Calculated properties

* FePtSi [Pnma]: DFT-r2SCAN average volume per atom 13.7 Å^3/atom
* FeMoO3 [C2/m]: r2SCAN+U ΔE vs. competing phases 24 meV/atom
* Ti2RuSi [Fm-3m]: DFT-r2SCAN site magnetic moment (max.) 0.68 μB, magnetisation μ0M 0.00 T, abs((N_↑ − N_↓)/(N_↑ + N_↓)) at EF 0.00 %, energy by which FM order is favored over the best competing order -18 meV per magnetic atom
* Cu2NiN2F4 [P2/m]: r2SCAN+rVV10 (remark: the magnetic order is undecided) net magnetization 0.22 μ_B/atom
* Ni4AlPSe4 [P3m1]: r2SCAN+rVV10 formation energy -0.54 eV per atom
* WMo2O7 [P63]: r2SCAN+rVV10 formation energy -2.15 eV per atom
* CrV2O6 [P42/mnm]: r2SCAN+U formation energy -2.36 eV per atom
* vanadium(III) iodide (VI3) [P6_3/mcm]: r2SCAN+U+rVV10 modulus of elasticity in shear 7 GPa, Young's modulus E 19 GPa
* chromium antimonate (CrSbO4) [I4_1md]: r2SCAN+U modulus of elasticity in shear 115 GPa, Young's modulus E 294 GPa
* Ta2VO7 [Cc]: r2SCAN+U+rVV10 formation energy -2.93 eV per atom
* Li2CdGe [F-43m]: HSEsol (remark: without spin-orbit coupling) calculated band gap Eg 0.12 eV
* ScIn3Se6 [P-4m2]: r2SCAN+rVV10 ρ_calc 5.37 g/cm³, ΔE vs. competing phases 12 meV/atom, atomization energy per atom 3.82 eV per atom
* copper manganite (CuMn2O4) [Imma]: r2SCAN+U average volume per atom 10.5 Å^3/atom [measured: CuMn2O4 (Fd-3m): volume = 10.25 Å³/atom (diffraction)]
* Sr3ZrO5 [P-6m2]: DFT-r2SCAN average volume per atom 16.4 Å^3/atom
* Ti4Co3Pd9 [P-3m1]: DFT-r2SCAN formation energy -0.49 eV per atom
* Mn3O4F2 [P4_2/mnm]: r2SCAN+U formation energy -2.13 eV per atom
* CuMoO3 [P-1]: DFT-r2SCAN net magnetization 0.00 μ_B/atom
* Ba4Mn2TaSbO11F [Cm]: DFT-r2SCAN site magnetic moment (max.) 3.89 μB, magnetisation μ0M 0.00 T, energy by which FM order is favored over the best competing order -13 meV per magnetic atom
* Ni4Si3 [I-43d]: DFT-r2SCAN net magnetization 0.00 μ_B/atom
* Tb2Zn3Ge5 [Pm], (001) facet: DFT-r2SCAN surface energy γ 0.59 J m-2
* AgAsSe3 [Pna21]: r2SCAN+rVV10 net magnetization 0.00 μ_B/atom
* Ti2RuO6 [P-31m]: DFT-r2SCAN formation energy -2.49 eV per atom
* BaRuO4 [P21/c]: DFT-r2SCAN modulus of elasticity in shear 18 GPa, Young's modulus E 49 GPa
* MoCoPt2 [C2/m]: DFT-r2SCAN formation energy -0.28 eV per atom